compound & symmetry & system & theory & remark & result & experiment \\
\hline
CdZn₅O₆ & Cm, No. 8 & - & PET-OMAD-S (machine-learned potential) & - & atomic volume 12.4 Å3/atom & - \\
AgTe & Pnma, No. 62 & - & PBE & - & longest Te–neighbour distance in the first coordination sphere 3.412 Å & - \\
Ga₂ScInO₆ & R3, No. 146 & - & r2SCAN & - & atomic volume 10.9 Å3/atom & - \\
Al₄AsSb₃ & Cm, No. 8 & -0.75% biaxial strain in the (010) plane & PBE & - & conduction-band effective mass 0.11 m0 & - \\
PbWO₅ & Pmm2, No. 25 & at 8 GPa & r2SCAN & - & computed VBM–CBM gap 0.68 eV & - \\
1T-hafnium disulfide & - & - & GW (G0W0@PBE) & - & computed direct gap Eg,dir 2.670 eV & - \\
HfZr3O8 & Amm2 & - & LDA & - & computed VBM–CBM gap 4.01 eV & - \\
BN & P-6m2 & +2% biaxial strain in the (0001) plane & rev-vdW-DF2 & without LO-TO splitting & maximum zone-center phonon frequency (no LO-TO splitting) 1238 cm⁻¹ & unstrained BN (hexagonal, P63/mmc): highest zone-centre phonon = 1370 cm⁻¹ (Lorentz oscillator parameters from literature infrared data) \\
InSb₃S₆ & R3m, No. 160 & +2.25% shear strain between [11-20] and [1-100] & PET-OMAD-S+D3(BJ) (machine-learned potential) & - & strain-induced change in total energy 0.857 meV/atom; shear stress 0.558 GPa & - \\
Ga3AlO6 & R32 & R32 order with 50% unlike pairs & HSE06@PBE & - & computed VBM–CBM gap 5.04 eV & Al0.5Ga1.5O3 (alloy, monoclinic beta, C2/m): band gap = 5.15 eV (film, XPS energy loss onset) \\
In₃PAs₂ & I4̄m2, No. 119 & - & SevenNet-l3i5 (machine-learned potential) & - & elastic tensor component C44 29.57 GPa; Poisson's ratio (Voigt–Reuss–Hill average) 0.287; empirical Vickers hardness estimate 3.758 GPa; longitudinal sound velocity vl (polycrystalline) 4.048 km/s; speed of sound (shear waves, polycrystal) 2.213 km/s; ΘD (elastic) 240.2 K & - \\
BaPb₂C₂O₆F₂ & R3̄m, No. 166 & -2.25% biaxial strain in the (10-10) plane & HSE06@PBE & - & computed direct gap Eg,dir 5.249 eV & - \\
Pb₂BiTaO₆ & Pmm2, No. 25 & at 1.5 GPa & PBE & - & conduction-band effective mass 0.56 m0 & - \\
Al₂AsSb & P3m1, No. 156 & - & r2SCAN & - & elastic tensor component C13 29.59 GPa; elastic tensor component C33 138.9 GPa; elastic tensor component C44 29.76 GPa; Poisson's ratio (Voigt–Reuss–Hill average) 0.258; empirical Vickers hardness estimate 5.535 GPa; longitudinal sound velocity vl (polycrystalline) 5.312 km/s & - \\
In₃GaN₄ & Pm, No. 6 & -1% biaxial strain in the (001) plane & PET-OMAD-S (machine-learned potential) & - & strain-induced change in total energy 2.178 meV/atom; avg. in-plane stress (+ = tension) -2.430 GPa & - \\
TiPdSi₂ & P4/mmm, No. 123 & - & PBE & - & ρ_calc 6.092 g cm⁻³; average nearest-neighbor distance 2.682 Å; cell length a 4.020 Å; unit-cell edge length c 3.550 Å; ⟨dNN⟩ (Pd site, 12-fold coordination) 2.735 Å & - \\
SiGe & Pmm2, No. 25 & - & LDA & without LO-TO splitting & maximum zone-center phonon frequency (no LO-TO splitting) 477 cm⁻¹ & Si0.5Ge0.5 (diamond-type random alloy, Fd-3m): highest zone-centre phonon = 490 cm⁻¹ (film, 300 K, Raman scattering) \\
Cd2ZnI6 & P-3m1 & - & PET-OMAD-S+D3(BJ) (machine-learned potential) & - & E_f -0.85 eV per atom & - \\
PdNiGe₂ & Pmn2₁, No. 31 & -1% uniaxial strain along [001] & MACE-MPA-0 (machine-learned potential) & - & atomic volume 15.1 Å3/atom & - \\
B2 MnNi & Pm-3m & on the lattice of MnZn & PBE+SOC & - & total magnetic moment per atom 2.21 μB/atom & - \\
WReS₄ & P6̄m2, No. 187 & - & PBE & - & total magnetic moment per atom 0.10 μB/atom & - \\
GeWO₅ & Amm2, No. 38 & - & PET-OMAD-S (machine-learned potential) & - & lowest q = 0 optical phonon frequency ν_opt (minus sign if imaginary) 70.08 cm⁻¹ & - \\
H2CdO2 & P-3m1 & +0.5% biaxial strain in the (0001) plane & PBE+D3(BJ) & - & atomic volume 10.0 Å3/atom & unstrained H2CdO2 (Cm): volume = 9.85 Å³/atom (diffraction) \\
cubic CsPbBr3 & Pm-3m & - & PET-OMat-S (machine-learned potential) & without LO-TO splitting & maximum zone-center phonon frequency (no LO-TO splitting) 77 cm⁻¹ & - \\